Computed values

CdZnPb2Bi4 [I-4, #82] | PBEsol (remark: without LO-TO splitting) | top zone-centre optical mode: 162 cm-1
Cs2MgBr4 [I4/mmm, #139] | r2SCAN+D3(BJ)-ATM | mean clamped-ion dielectric constant: 2.846 | n∞ (orientational average): 1.687 | linear birefringence (e-ray index minus o-ray index): -0.018
Hf3N4 [R-3m, #166] | r2SCAN | cell volume per atom: 12.0 Å3/atom; vs measured: Hf3N4 (I-43d): volume 10.75 Å³/atom (diffraction)
BeSe [P42/mnm, #136], under uniaxial strain of -2% in the [001] direction | PBEsol | total energy per atom referenced to zero strain: 3.197 meV per atom | stress along the uniaxial loading direction (positive for tension): -2.791 GPa
rock-salt MgSe, under uniaxial strain of -1.5% in the [111] direction | r2SCAN | calculated minimum direct band gap: 3.380 eV; vs measured: unstrained MgSe (zinc blende, F-43m): band gap 4.05 eV (300 K)
NaLiCdO2 [C2/m, #12], ε_biax = +0.75% in the (001) plane | r2SCAN+D3(BJ) | calculated energy gap: 1.56 eV
BaRhGe3 [Fmm2, #42] | LDA | calculated energy gap: 0.00 eV
Ca3Cd2P4 [C2/m, #12] | PBEsol | enthalpy of formation: -0.80 eV/atom